Calculated properties

We ran PBEsol on Mo<sub>3</sub>Te<sub>4</sub> (R-3, No. 148) (uniaxially strained by +1% along [0001]) and found that its cell volume per atom is 24.8 Å3/atom. When unstrained Mo3Te4 (R-3) is measured, the volume is 24.94 Å³/atom (293 K, diffraction). When ordered In<sub>0.5</sub>Al<sub>0.5</sub>P<sub>0.5</sub>As<sub>0.5</sub> (R3m, No. 160) is calculated with PBEsol, the cell volume per atom is 24.1 Å3/atom. When MgLi<sub>2</sub>SiS<sub>4</sub> (I-42m, No. 121) is calculated with SCAN, the cell volume per atom is 19.9 Å3/atom. When NbMoSiC3 (P3m1) (P3m1 order with 14% unlike pairs) is calculated with PBEsol, the cell volume per atom is 12.3 Å3/atom. We ran MACE-MPA-0 (machine-learned potential) on Pt<sub>3</sub>FePdNi<sub>3</sub> (P4mm, No. 99) and found that its cell volume per atom is 13.6 Å3/atom. When NbMoInC (P-3m1, No. 164) is calculated with SevenNet-l3i5 (machine-learned potential), the cell volume per atom is 15.6 Å3/atom. We ran PET-OMat-S (machine-learned potential) on Pt<sub>16</sub>BiAs (C2/m, No. 12) and found that its cell volume per atom is 16.2 Å3/atom. We ran PBEsol on cubic perovskite BaFeO<sub>3</sub> and found that its cell volume per atom is 11.8 Å3/atom. Measurements on BaFeO3 (R3m) find a volume of 13.08 Å³/atom (293 K, diffraction).